Simulation summary

crystal & symmetry & method & remark & result & measured \\
\hline
Sr3Mn2O7 & I4/mmm & r2SCAN & - & largest atomic moment 2.41 μB; magnetisation 0.00 T; lead of parallel spins over the best other order -80 meV per magnetic atom & - \\
Ag6AlF12 & R-3 & r2SCAN & the magnetic order is undecided & largest atomic moment 0.32 μB; magnetisation 0.13 T; size of the spin polarisation at Fermi level 100 %; lead of parallel spins over the best other order 2 meV per magnetic atom & - \\
L21 Fe₂TiGa & - & r2SCAN & - & largest atomic moment 2.56 μB; magnetisation 0.81 T; size of the spin polarisation at Fermi level 67 % & - \\
FeSiB & C2/m & r2SCAN & - & largest atomic moment 1.08 μB; magnetisation 0.00 T; size of the spin polarisation at Fermi level 0.00 %; lead of parallel spins over the best other order -43 meV per magnetic atom & - \\
Ag2FeSnSe4 & Pmn21 & r2SCAN+rVV10 & - & largest atomic moment 3.31 μB; magnetisation 0.00 T; lead of parallel spins over the best other order -12 meV per magnetic atom & - \\
ScFe4Si2 & Pnnm & r2SCAN & - & largest atomic moment 2.43 μB; magnetisation 0.00 T; size of the spin polarisation at Fermi level 0.00 %; lead of parallel spins over the best other order -7 meV per magnetic atom & - \\
Fe4Co & Cmmm & r2SCAN & - & largest atomic moment 2.87 μB; magnetisation 2.50 T; size of the spin polarisation at Fermi level 41 %; lead of parallel spins over the best other order 76 meV per magnetic atom & - \\
Ti₅Mn₇ & P3̄m1 & r2SCAN & - & largest atomic moment 2.64 μB; magnetisation 0.51 T; size of the spin polarisation at Fermi level 6 % & - \\
Co₁₀Ge₃O₁₆ & R3̄m & HSE06 & - & largest atomic moment 2.64 μB; magnetisation 0.00 T; lead of parallel spins over the best other order -29 meV per magnetic atom & - \\
VCo & Pm-3m & r2SCAN & - & largest atomic moment 1.56 μB; magnetisation 0.95 T; size of the spin polarisation at Fermi level 63 %; lead of parallel spins over the best other order 76 meV per magnetic atom & - \\
C15 LaRu₂ & Fd3̄m & r2SCAN & the magnetic order is undecided & largest atomic moment 0.58 μB; magnetisation 0.00 T; size of the spin polarisation at Fermi level 0.00 %; lead of parallel spins over the best other order -1 meV per magnetic atom & - \\
YCo₃Ni₂ & P6/mmm & r2SCAN & - & largest atomic moment 1.87 μB; magnetisation 0.82 T; size of the spin polarisation at Fermi level 68 %; lead of parallel spins over the best other order 26 meV per magnetic atom & - \\
Pb3Fe2F12 & P-1 & r2SCAN+U & - & largest atomic moment 4.07 μB; magnetisation 0.00 T; lead of parallel spins over the best other order -42 meV per magnetic atom & - \\
Ti₄TaRe & P4/mmm & r2SCAN & - & largest atomic moment 0.98 μB; magnetisation 0.00 T; size of the spin polarisation at Fermi level 0.00 %; lead of parallel spins over the best other order -32 meV per magnetic atom & - \\
SrCaYRuO₆ & Pc & r2SCAN & - & largest atomic moment 1.60 μB; magnetisation 0.00 T; lead of parallel spins over the best other order -29 meV per magnetic atom & - \\
PuGa4 & Imma & r2SCAN & - & largest atomic moment 5.00 μB; magnetisation 0.00 T; size of the spin polarisation at Fermi level 0.00 %; lead of parallel spins over the best other order -61 meV per magnetic atom & - \\
MnIr₂Al₄ & R3̄m & r2SCAN & - & largest atomic moment 3.51 μB; magnetisation 0.37 T; size of the spin polarisation at Fermi level 29 %; lead of parallel spins over the best other order 10 meV per magnetic atom & - \\
A-site-ordered perovskite EuCu₃Fe₄O₁₂ & - & r2SCAN & - & largest atomic moment 6.17 μB; magnetisation 0.46 T; size of the spin polarisation at Fermi level 23 % & - \\
Ni₆AlSn & P4/mmm & r2SCAN & the magnetic order is undecided & largest atomic moment 0.51 μB; magnetisation 0.00 T; size of the spin polarisation at Fermi level 0.00 %; lead of parallel spins over the best other order -2 meV per magnetic atom & - \\
Fe13Ge3 & Pm-3m & r2SCAN & - & largest atomic moment 2.89 μB; magnetisation 2.02 T; size of the spin polarisation at Fermi level 48 %; lead of parallel spins over the best other order 101 meV per magnetic atom & - \\
YMn8Ga4 & I-4m2 & r2SCAN & the magnetic order is undecided & largest atomic moment 3.59 μB; magnetisation 0.00 T; size of the spin polarisation at Fermi level 0.00 %; lead of parallel spins over the best other order -164 meV per magnetic atom & - \\
SrV8O20 & P1 & r2SCAN+U & the magnetic order is undecided & largest atomic moment 0.58 μB; magnetisation 0.06 T; lead of parallel spins over the best other order 0.0 meV per magnetic atom & - \\
TiNiPt₆ & P4/mmm & r2SCAN & - & largest atomic moment 1.09 μB; magnetisation 0.00 T; size of the spin polarisation at Fermi level 0.00 %; lead of parallel spins over the best other order -62 meV per magnetic atom & - \\
Nd₆RuO₁₂ & R3̄ & r2SCAN & 4f moments left out & largest atomic moment 1.10 μB; magnetisation 0.08 T; lead of parallel spins over the best other order 1 meV per magnetic atom & - \\
GdNi₂Ga & Pmma & r2SCAN & the magnetic order is undecided & largest atomic moment 7.04 μB; magnetisation 0.00 T; size of the spin polarisation at Fermi level 0.00 %; lead of parallel spins over the best other order -1 meV per magnetic atom & - \\
full-Heusler Co₂FeSi & - & OFR2 & - & largest atomic moment 2.89 μB; magnetisation 1.53 T; size of the spin polarisation at Fermi level 43 %; lead of parallel spins over the best other order 114 meV per magnetic atom & ordered moment = 2.6 μB (L2_1 full Heusler, for Fe, 300 K, XMCD at L2), saturation magnetisation = 1.546 T (bulk) \\
CuC6N2H16Br4 & P-1 & r2SCAN+rVV10 & the magnetic order is undecided & largest atomic moment 0.51 μB; magnetisation 0.00 T; lead of parallel spins over the best other order 0.0 meV per magnetic atom & - \\
Ca₃LaNi₂ & C2/m & r2SCAN & - & largest atomic moment 0.11 μB; magnetisation 0.00 T; size of the spin polarisation at Fermi level 4 %; lead of parallel spins over the best other order 8 meV per magnetic atom & - \\
NH4FePO4·H2O & Pc & r2SCAN+U+rVV10 & - & largest atomic moment 3.43 μB; magnetisation 0.00 T; lead of parallel spins over the best other order -12 meV per magnetic atom & - \\
YCu3Ti4O12 & Im-3 & r2SCAN & the magnetic order is undecided & largest atomic moment 0.49 μB; magnetisation 0.11 T; size of the spin polarisation at Fermi level 100 %; lead of parallel spins over the best other order 2 meV per magnetic atom & - \\
Magnéli phase V₈O₁₅ & - & r2SCAN+U & - & largest atomic moment 1.35 μB; magnetisation 0.50 T; size of the spin polarisation at Fermi level 100 %; lead of parallel spins over the best other order 7 meV per magnetic atom & - \\
Ni₁₅Cu₄Ga & P4/mmm & r2SCAN & - & largest atomic moment 0.64 μB; magnetisation 0.43 T; size of the spin polarisation at Fermi level 59 %; lead of parallel spins over the best other order 15.1 meV per magnetic atom & - \\